First-principles data

crystal  space group  system  method  remark  result  experiment
C4 Nb2 Si1 Ta1  P3m1, #156  neutral C self-interstitial, 32-atom simulation cell  mTASK  -  D(E) averaged from about 0.4 eV below to about 0.4 eV above EF 0.302 states/eV per atom  -
VMn3Te8  R-3m  sheet, 2 layers  r²SCAN+rVV10  -  work function 5.07 eV  -
Ga1 In1 S1 Se1  C2/m, #12  neutral interstitial O, 24-atom simulation cell  GW (G0W0 from r²SCAN)  -  calculated maximum gap around the Fermi energy 2.233 eV; calculated energy gap between occupied and unoccupied states 2.233 eV  -
Au1 Sn2 Sr1  Cmcm, #63  (001) slab, 4.6 Å thick film  DFT (PBEsol)  -  work function 3.92 eV  -
Al1 La1 Pd4  Cmmm, #65  -  DFT (r2SCAN)  -  a-axis lattice constant 5.646 Å; lattice parameter b 8.724 Å; cell parameter along the c axis 4.427 Å  -
RuO2  P42/mnm  (100) surface, 6.7 Å film  DFT (PBEsol)  -  calculated bandgap energy 0.00 eV  bulk RuO2 (P42/mnm): band gap = 0 eV (a metal, no gap)
Hf2Ti3VN6  Pm  B substituting for N (next to 2 Hf, 2 Ti and 2 V), 1 in 12  HSEsol  -  total spin magnetic moment of the cell 3.544 μB; maximum site-projected spin moment 1.443 μB  -
In5 Pt1  P2₁/m, #11  -  DFT (r2SCAN)  -  separation of the closest pair of atoms 2.788 Å  -
Al15 Co4 Ga1 Ir8 Rh4  R3m, #160  -  TM  -  D(E) averaged from about 0.4 eV below to about 0.4 eV above EF 0.376 states/eV per atom  -
Pd1 Pt2 Rh1 Sc4  R-3m, #166  Al-for-Pt substitution, 1 of 8 replaced  hybrid DFT (HSE06)  -  D(E) averaged from about 0.4 eV below to about 0.4 eV above EF 0.435 states/eV per atom  -
In2 La1 Sc2 Y1 Zn2  P-4m2, #115  -  DFT (PBEsol)  -  aggregate shear-wave velocity VS 2.150 km/s; Debye temperature from elastic constants 251.3 K  -
Co8In  I4/mmm  (001) surface, 7.1 Å film  DFT (r2SCAN)  -  magnetic moment 1.60 μB per atom  -
Co1 Ir3 Mn4 Rh4 Si4  P-43m, #215  -  PET-OMat-S (machine-learned potential)  -  formation energy per atom -0.48 eV/atom  -
Hf1 Pt2 S12 Ta2 Ti1  P1, #1  -  DFT (LDA)  doubtful: it includes the strain energy of another functional's geometry  energy relative to the composition-weighted average of HfTaPtS₆ and TiTaPtS₆ in their Cm forms -4.186 meV atom⁻¹  -
Ga2 La1 Ni4 Y1  P-6m2, #187  neutral antisite La on the Ni sublattice (next to 3 Ga, 1 La, 3 Ni and 3 Y), 32-atom supercell, elemental reference states  hybrid DFT (HSE06)  doubtful: it includes the strain energy of another functional's geometry  formation energy E_f 2.54 eV  -
In3 Pd2 Pt1 Y3  P-62m, #189  -  MACE-MPA-0 (machine-learned potential)  -  elastic stiffness c44 52.85 GPa; ν_VRH 0.323; polycrystalline longitudinal sound velocity 4.031 km/s; aggregate shear-wave velocity VS 2.063 km/s; Debye temperature from elastic constants 244.1 K  -
Hf6ZrC3N4  C2/m  neutral Hf vacancy (next to 6 C), 42-atom cell  DFT (PBEsol)  -  D(E) averaged from about 0.4 eV below to about 0.4 eV above EF 0.279 states/eV per atom  -
Al6 Nb1 Ni3 Ta2  Cm, #8  neutral antisite Ni on the Al sublattice (site 1 of 6), 36-atom simulation cell  DFT (PBEsol)  -  D(E) averaged from about 0.4 eV below to about 0.4 eV above EF 0.674 states/eV per atom  -
Au2 Cs1 P1  Cmcm, #63  -  DFT (r2SCAN)  doubtful  effective mass of electrons 0.23 mₑ  -
ZrNI (zirconium nitride iodide)  P4/nmm, #129  -  rev-vdW-DF2  -  hole eff. mass (directional harmonic avg.) 0.449 mₑ  -
KMnF3  P21/m  (001) surface, 8.8 Å film  hybrid DFT (HSE06)  not the ground state  maximum site-projected spin moment 4.445 μB  -
Bi1 Lu1 O6 Sr2  P2₁/c, #14  Y-for-Lu substitution, 1 of 4 replaced  OFR2  doubtful: it includes the strain energy of another functional's geometry  substitution energy E_sub -0.02 eV  -
Hf5 N5 Ti1  C2/m, #12  (100) slab, 4.7 Å thick film  optB88-vdW  doubtful: it includes the strain energy of another functional's geometry  surface energy 3.28 J m⁻²  -
Ga2 Se1 Te2  Cm, #8  -  PET-OMat-S (machine-learned potential)  -  isotropic shear modulus μ (Hill approximation) 15.77 GPa; Hill Young's modulus EH 37.86 GPa; ν_VRH 0.201; polycrystalline longitudinal sound velocity 2.889 km/s; aggregate shear-wave velocity VS 1.768 km/s; Debye temperature from elastic constants 184.7 K  -